At the rev-vdW-DF2 level, B2 LuZn (biaxially strained by -2.4% in the (001) plane) shows a volume of 20.3 Å³ per atom. Measurements on unstrained LuZn (Pm-3m) find a volume of 21.27 Å³/atom (diffraction).

At the r2SCAN level, CrRu2Pt6 (space group C2/m) (remark: not the ground state; doubtful) shows a volume of 14.8 Å³ per atom.

At the PBEsol level, Ni2Ge (space group P-62m) shows a volume of 11.6 Å³ per atom.

At the r2SCAN+D3(BJ) level, CdBi2S4 (space group R-3m) (uniaxial strain ε = -0.75% along [1-100]) shows a volume of 24.2 Å³ per atom.